First-principles data

According to GGA-PBEsol, Au4GaSc2Zn (space group P4/mmm) has a B_0 of 126 GPa.
According to GGA-PBEsol, CaLiP (space group P-6m2) has a B_0 of 50 GPa.
At the GGA-PBEsol level, BeHg2SSe2 (space group P3m1) shows a B_0 of 57 GPa.
According to GGA-PBEsol, Ga2VZn (space group P4/mmm) has a B_0 of 125 GPa.
According to SevenNet-l3i5 (machine-learned potential), CaNPt (space group P4_2/mmc) has a B_0 of 94 GPa.
According to N12, AuO2Rh (space group P6_3/mmc) has a B_0 of 182 GPa.
According to GGA-PBEsol, S5SeSn7Te (space group R3m) has a B_0 of 58 GPa.
According to GGA-PBEsol, AlCrGa3 (space group R-3m) has a B_0 of 99 GPa.
According to GGA-PBEsol, GaHKP (space group P3m1) has a B_0 of 39 GPa.
At the GGA-PBEsol level, InGaAl2Sb4 (space group P3m1) shows a B_0 of 50 GPa.
At the PET-MAD-S 1.6 (machine-learned potential) level, Al3CuGe2La3 (space group P-62m) shows a B_0 of 67 GPa.
According to GGA-PBEsol, Cu3SbTe4 (space group I-42m) has a B_0 of 58 GPa.
According to GGA-PBEsol, Ca2Pd2In (space group Immm) has a B_0 of 68 GPa.
At the GGA-PBEsol level, TiNi2P2 (space group P-3m1) shows a B_0 of 175 GPa.
According to GGA-PBEsol, BiHf2Sb2Sn (space group Cm) has a B_0 of 93 GPa.
According to MACE-MPA-0 (machine-learned potential), BiInPTl (space group Cc) has a B_0 of 39 GPa.
According to PET-MAD-S 1.6+D3(BJ) (machine-learned potential), Na3TiF7 (space group R3m) has a B_0 of 48 GPa.
At the rVV10 level, Cd2ClFH4Rb2 (space group I4/mmm) shows a B_0 of 38 GPa.
According to MACE-MPA-0 (machine-learned potential), GeHg2Sb4Si (space group I-4) has a B_0 of 38 GPa.
According to rVV10, In6STe5 (space group Cm) has a B_0 of 23 GPa.
According to GGA-PBEsol, AgAs4Zr2 (space group P-4m2) has a B_0 of 109 GPa.
At the vdW-DF level, GeHfO4 (space group Cmmm) shows a B_0 of 196 GPa. As measured, GeHfO4 (I41/a) has a bulk modulus of 242 GPa (high-pressure angle-dispersive powder X-ray diffraction).
According to DFT-LDA, Au3KNa2PSb (space group R3m) has a B_0 of 38 GPa.
According to GGA-PBEsol, Cu4KO4Rb3 (space group Imm2) has a B_0 of 27 GPa.
According to GGA-PBEsol, CdH6MgSr (space group P312) has a B_0 of 38 GPa.
According to GGA-PBEsol, ClK2O6Sc (space group Fm-3m) has a B_0 of 134 GPa.
According to GGA-PBEsol, NSc2Sn2Y2 (space group I4/mmm) has a B_0 of 88 GPa.
According to GGA-PBEsol, Hg3S2Se (space group Cmc2_1) has a B_0 of 57 GPa.
At the MACE-MPA-0 (machine-learned potential) level, Mo3V (space group P4/mmm) shows a B_0 of 292 GPa.
At the vdW-DF3-opt2 level, IrPtSi (space group F-43m) shows a B_0 of 245 GPa.
According to SevenNet-l3i5 (machine-learned potential), CaInGeH (space group P3m1) (remark: doubtful: it relaxed to a cell whose proportions differ from the given one's by over 8%) has a B_0 of 42 GPa.
At the GGA-PBEsol level, Lu2RuP (space group Amm2) shows a B_0 of 115 GPa.